γ-InSe in R3m
functional: LDA
remark: without LO-TO splitting
ω_max(Γ): 230 cm^-1
measured: highest zone-centre phonon 227 cm⁻¹ (gamma (layered), Raman)

GaIn₃Se₃S in No. 156
functional: PBE+D2
calculated band gap E_g: 0.47 eV

hcp zinc metal
functional: CHGNet 0.3.0 (machine-learned potential)
cell volume per atom: 15.4 Å³/atom
measured: volume 15.21 Å³/atom (diffraction)

tin antimonide (SnSb) in No. 225, constrained to the SnAs lattice
functional: PBE
K_0: 120 GPa

zirconium mononitride (ZrN) in No. 194, -1.5% equibiaxial strain in (0001), other strain components zero
functional: WC
electronic DOS in a window of about ±0.2 eV centered on the Fermi energy: 0.277 states/eV per atom

CaZnO2 in R-3m
functional: rigid-ion Morse (force field)
K_0: 142 GPa

InGaSe2, sheet, on the lattice of InGaS2
functional: PBE
remark: doubtful
valence band maximum below the vacuum level: 5.70 eV

CdMg₂PAs in No. 156, +2.4% isotropic strain within the (0001) plane
functional: RPBE+D3
calculated E_g (direct): 0.477 eV

ZrNbPb₂O₆ in No. 123, -4.5% isotropic strain within the (001) plane
functional: PET-MAD-S 1.6 (machine-learned potential)
cell volume per atom: 13.0 Å³/atom

TiCeBa₂O₆ in No. 123, constrained to the Ba₂CeZrO₆ lattice
functional: PBEsol
calculated band gap E_g: 1.69 eV

TaTi in No. 65
functional: PBEsol
formation energy: 0.06 eV/atom

Ca₄SbNbS₈ in No. 12
functional: vdW-DF-C09
remark: doubtful: it includes the strain energy of another functional's geometry
formation energy: -1.59 eV/atom